Calculated properties

At the PET-OMat-S (machine-learned potential) level, AgS4Cl (I4_1/amd) shows a V/N of 26.1 Å3/atom.
At the HSEsol level, zinc tin oxide (ZnSnO3) (P2/c) (-3% biaxial strain in (001), no Poisson relaxation) shows a calculated energy gap of 0.89 eV. When unstrained ZnSnO3 (R-3) is measured, the optical gap is 3.7 eV (at an unstated temperature, by optical absorption).
At the DFT (LDA) level, gold zinc tin selenide (Au2ZnSnSe4) (Ama2) (remark: doubtful: it includes the strain energy of another functional's geometry) shows a relative energy E_rel (reference: I-4 ordering) of 47.31 meV/atom.
According to DFT-PBE, E-phase TiNiSi (ε_[010] = +3%, uniaxial) has a V/N of 13.4 Å3/atom. Experimentally, unstrained TiNiSi (Pnma) has a volume of 13.19 Å³/atom (diffraction).
According to DFT (r2SCAN), yttrium indium gallium nitride (YIn2GaN4) (Cm) has a calculated E_g^dir of 0.866 eV.
At the DFT-PBE level, α-NiS (+3.6% (0001) biaxial strain) shows a lattice parameter along the a axis of 3.575 Å, a length of lattice vector c of 5.041 Å, a crystal density of 5.402 g/cm³, a mean nearest-neighbor separation of 2.418 Å, a distance from sulfur to the closest atom in its first coordination shell of 2.418 Å and a distance from S to its farthest first-shell neighbor of 2.418 Å. In the lab, unstrained NiS (NiAs type, P63/mmc) shows a density of 5.5 g/cm³. In the lab, unstrained NiS (hexagonal, P63/mmc) shows a = 9.616 Å.
At the DFT (r2SCAN) level, AlBN2 (P-4m2) (-2% biaxial strain in the (100) plane) shows an effective mass of electrons of 0.41 m0.
According to DFT-PBEsol, SnGeTe2 (P4/mmm) (-1% (100) biaxial strain) has a length of lattice vector c of 6.061 Å, a crystal density of 6.571 g/cm³, a mean nearest-neighbor separation of 3.031 Å, a distance from tin to the closest atom in its first coordination shell of 3.031 Å, a distance from Sn to its farthest first-shell neighbor of 3.051 Å and a strain perpendicular to the (100) plane of 0.888 %.
At the DFT-PBE level, TaNbMo3 (R3m) (+3.6% uniaxial strain along [1-100], other dimensions held) shows a mean nearest-neighbor separation of 2.762 Å, a distance from tantalum to the closest atom in its first coordination shell of 2.792 Å and a distance from Ta to its farthest first-shell neighbor of 3.280 Å.
At the PBE0@PBE level, cubic ZrO2 shows a calculated E_g^dir of 6.417 eV. Experimentally, ZrO2 (monoclinic, P21/c) has a smallest direct gap of 5.3 eV (electron energy loss spectroscopy).
At the DFT-PBE level, TiSi3O8 (C2) (with the lattice vectors of GeSi3O8) shows a calculated energy gap of 4.26 eV.
According to DFT-PBEsol, CsCl-type SiRu (-1.6% (001) biaxial strain) has a V/N of 12.0 Å3/atom.